formula  symmetry  system  theory  remark  result  lab value
ordered Ba₀.₅Sr₀.₅SO₄  No. 148  -  r²SCAN+D3(BJ)+SOC  -  V/N 14 Å^3/atom  -
InMo₃  No. 223  -  DFT (PBEsol)  without LO-TO splitting  highest Γ-point phonon frequency 242 cm-1  -
RbErTe2  R-3m  -  DFT (r2SCAN)  -  near-Fermi-level density of states (DOS, window half-width ≈ 0.2 eV) 1.263 states/eV per atom; Fermi velocity averaged over the Fermi surface 0.751 10⁵ m/s; spin polarization ratio near the Fermi energy -83.90 %; max. atomic spin moment ms 2.686 μB  -
NbP  I41md  -  DFT (r2SCAN)  -  near-Fermi-level density of states (DOS, window half-width ≈ 0.4 eV) 0.226 states/eV per atom; G_Hill 116.0 GPa; aggregate Young's modulus Y (VRH) 290.6 GPa; elastic stiffness constant C11 348.2 GPa; elastic stiffness constant C12 151.7 GPa; elastic stiffness constant C13 124.9 GPa  C11 350 GPa (tetragonal non-centrosymmetric, single crystal, 77 K, ultrasound pulse-echo)
NbW₂C₂Si  No. 38  -  DFT (PBEsol)  -  wavenumber of the lowest-lying optical phonon at the Brillouin zone centre (negative if imaginary) 83.31 cm-1  -
Hg₂AsI₂  No. 2  -  PET-MAD-S 1.6+D3(BJ) (machine-learned potential)  -  wavenumber of the lowest-lying optical phonon at the Brillouin zone centre (negative if imaginary) 26.51 cm-1  -
Pb₃ZnS₃Se  No. 160  -  r²SCAN+rVV10+SOC  -  formation energy per atom -0.6 eV per atom  -
Na2BiIO6  Fm-3m  -  TASK  -  calculated minimum direct band gap 3.130 eV  -
Lu2TaBiO8  C2  -  SevenNet-0 (machine-learned potential)  -  G_Hill 56.48 GPa; aggregate Young's modulus Y (VRH) 149.1 GPa; polycrystalline Poisson's ratio ν (Hill average) 0.320; speed of sound (longitudinal, polycrystalline) 4.728 km/s; aggregate shear-wave velocity VS 2.434 km/s; elastic Debye temperature θD 348.7 K  -
Ta₃LiO₈  No. 8  -  DFT (r2SCAN)  doubtful  harmonic average of the effective mass of holes over crystal directions 3.937 m_0  -
Al₂BaGe₂  No. 139  -  BEEF-vdW  doubtful: it relaxed to a cell whose proportions differ from the given one's by over 8%  calculated E_gap 0.0 eV  -
BiFeLa₃  No. 160  (0001) in-plane biaxial strain of +1%  DFT (LDA)  -  near-Fermi-level density of states (DOS, window half-width ≈ 0.2 eV) 0.857 states/eV per atom; E_strain 1.987 meV per atom; average in-plane stress (tensile positive) 1.196 GPa  -
Cs4Pt2S2TeSe  Cm  -  r²SCAN+D3(BJ)-ATM  -  average ε∞ 5.545; mean long-wavelength refractive index 2.355  -
beta-diniobium nitride  -  -  r²SCAN+rVV10  doubtful: it includes the strain energy of another functional's geometry  formation energy per atom -1.1 eV per atom  formation enthalpy -255.6 kJ/mol (298.15 K, combustion bomb calorimetry)
Cs2SnBr3ClI2  Fmm2  -  DFT (r2SCAN)  -  formation energy per atom -1.5 eV per atom  -
LiAg₄I₅  No. 166  -  DFT (PBEsol)  -  G_Hill 13.76 GPa; aggregate Young's modulus Y (VRH) 36.98 GPa; elastic stiffness constant C11 57.14 GPa; elastic stiffness constant C12 29.30 GPa; elastic stiffness constant C13 31.80 GPa  -
Na₂TeI₆  No. 162  -  rVV10  -  calculated minimum direct band gap 1.656 eV  -
chalcopyrite InAuTe₂  -  -  optB88-vdW  -  V/N 35 Å^3/atom  -
orthorhombic PdTi martensite  -  (100) in-plane biaxial strain of -1.2%  BEEF-vdW  -  wavenumber of the lowest-lying optical phonon at the Brillouin zone centre (negative if imaginary) 65.27 cm-1  -
LuBrI₂  No. 11  -  DFT (PBEsol)  -  elastic Debye temperature θD 105.1 K  -
Ta2Sn2S7Se  P3m1  -1.5% uniaxial strain along [11-20]  HSE06+D3(BJ)  -  calculated E_gap 0.0 eV  -
Ni₈Co₂FeMn  No. 42  -  BEEF-vdW  -  net magnetization 1.2 Bohr magnetons per atom  -
BaSrAsI  R3m  -  DFT (PBEsol)  -  formation energy per atom -1.5 eV per atom  -
ordered SnS₀.₂₅Se₀.₇₅  No. 166  uniaxially strained by -3.6% along [11̄00], zero transverse strain  PET-OMAD-S (machine-learned potential)  without LO-TO splitting  highest Γ-point phonon frequency 206 cm-1  -